Computed values

As measured, Si (Fd-3m) has a volume of 20.02 Å³/atom (diffraction). hexagonal diamond Si (P63/mmc) was studied in GGA-PBE, where its V/N equals 20.4 Å³ per atom.

Within GGA-PBEsol, NbCoCuAl (P4mm, #99) is found to have a V/N of 13.0 Å³ per atom.

In the lab, SrS (Fm-3m) at ambient pressure shows a volume of 27.27 Å³/atom (diffraction). Within GGA-PBE, B1 strontium monosulfide (at p = 2 GPa) is found to have a V/N of 26.8 Å³ per atom.

infinite-layer CaCuO₂ was studied in GGA-PBE, where its V/N equals 12.1 Å³ per atom.

La₄PTe₃ (Pm3̄m, #221) was studied in GGA-PBEsol, where its V/N equals 31.2 Å³ per atom.

As measured, LiMgPdSn (F-43m) has a volume of 16.54 Å³/atom (diffraction). Within GGA-PBEsol, LiMgPdSn (F4̄3m, #216) is found to have a V/N of 16.6 Å³ per atom.

Within r²SCAN, YCu (Pm3̄m, #221) is found to have a V/N of 20.8 Å³ per atom.

In experiments on MgSiO3 (R-3), the volume is 8.75 Å³/atom (diffraction). magnesium metasilicate ilmenite was studied in GGA-PBE, where its V/N equals 9.1 Å³ per atom.

B2 cobalt monoaluminide (Pm3̄m, #221) was studied in BLYP, where its V/N equals 11.9 Å³ per atom.

Experiment gives La2O3 (Ia-3) at ambient pressure a volume of 18.62 Å³/atom (diffraction). hexagonal La2O3 (P-3m1) (at 7.5 GPa) was studied in PBEsol+D3(BJ), where its V/N equals 14.8 Å³ per atom.

Measurements on unstrained Li (Im-3m) find a volume of 21.61 Å³/atom (293 K, diffraction). Li (Im-3m) (+0.8% biaxial strain in the (001) plane) was studied in GGA-PBEsol, where its V/N equals 20.2 Å³ per atom.

When Lu (P63/mmc) at ambient pressure is measured, the volume is 29.50 Å³/atom (diffraction). Lu (P63/mmc) (at 4 GPa) was studied in GGA-PBE, where its V/N equals 27.1 Å³ per atom.

AuAg₂Sn (P3m1, #156) was studied in RPBE, where its V/N equals 20.9 Å³ per atom.

Within GGA-PBEsol, LiScS2 (R-3m) (+2.25% uniaxial strain along [1-100]) is found to have a V/N of 17.5 Å³ per atom.

Within PET-OMAD-S+D3(BJ) (machine-learned potential), GaAl₂P₃ (Imm2, #44) is found to have a V/N of 19.8 Å³ per atom.

Within GFN1-xTB (tight binding), B3 beryllium selenide (-1.2% [110] uniaxial strain) is found to have a V/N of 16.9 Å³ per atom.